DFT results

According to PBE, cubic Ba2RuSnO6 (Fm-3m) has a magnetization M of 0.22 μB/atom.

According to PBE, rhombohedral NbTaCSi (R3m) (using the ZrTaCSi cell parameters) has a density of states within about 0.2 eV of the Fermi energy of 0.690 states/eV per atom and an avg. Fermi velocity vF of 4.829 10⁵ m/s.

At the PBEsol level, thortveitite-type indium digermanate (+3% (001) biaxial strain) shows a volume per atom of 13.4 A^3/atom. When unstrained In2Ge2O7 (C2/m) is measured, the volume is 12.73 Å³/atom (300 K, diffraction).

At the PET-OMAD-S (machine-learned potential) level, monoclinic Ti4NbN5 (C2/m) shows an E_f of -1.81 eV atom⁻¹.

According to r2SCAN, cubic perovskite caesium tin iodide has an electron effective mass of 0.10 m_e.

According to PBE+U, KNaMn2F7 (Imma) has a unit-cell edge length a of 7.544 angstrom, a cell length b of 10.67 angstrom and a c lattice constant of 8.215 angstrom.

According to LDA, tetragonal Al2Pt (I4/mcm) has a volume per atom of 15.8 A^3/atom. Experiment gives Al2Pt (Fm-3m) a volume of 17.20 Å³/atom (diffraction).

According to PBEsol, trigonal ordered Si0.5Ge0.5 (P3m1) (+0.75% shear, axes [1-100] and [0001]) has an energy difference ΔE with respect to the unstrained lattice of 0.175 meV/atom and a shear stress τ of 0.354 GPa.

According to rVV10, TiMo2TaSe8 (Pmm2) (on the lattice of TiMo2TaS8) has a density of states within about 0.4 eV of the Fermi energy of 0.559 states/eV per atom.

According to PBEsol, hexagonal MgZn2O3 (P63mc) (pressurized to 12 GPa) has a mh* (harmonic average over directions) of 0.698 m_e.

At the r2SCAN level, orthorhombic tungstia (WO3) (Cmcm) shows a longest W bond length in the first coordination shell of 2.105 angstrom.

According to rVV10, rhombohedral ReLi2Cl6 (R-3) (remark: not the ground state) has a volume per atom of 21.4 A^3/atom.

At the PBEsol level, PtNi3GeSi3 (Pm) shows an E_f of -0.56 eV atom⁻¹.

According to PBE+D3(BJ), trigonal ZrSnS3Se (P3m1) (pressurized to 4.5 GPa) has a unit-cell edge length a of 3.605 angstrom, a c lattice constant of 11.10 angstrom, a ρ of 5.118 g/cm³, a mean nearest-neighbor separation of 2.559 angstrom, a shortest Se–neighbor distance in the first coordination shell of 2.662 angstrom and a longest Se bond length in the first coordination shell of 2.662 angstrom.

According to PBEsol, monoclinic ordered W0.5Mo0.5O3 (P21) (-2% (001) biaxial strain) has a volume per atom of 13.7 A^3/atom.

At the PET-OMat-S (machine-learned potential) level, orthorhombic barium indium oxide (uniaxial strain ε = +2% along [100]) shows an energy difference ΔE with respect to the unstrained lattice of 1.695 meV/atom and a σ (uniaxial, tension positive) of 1.548 GPa.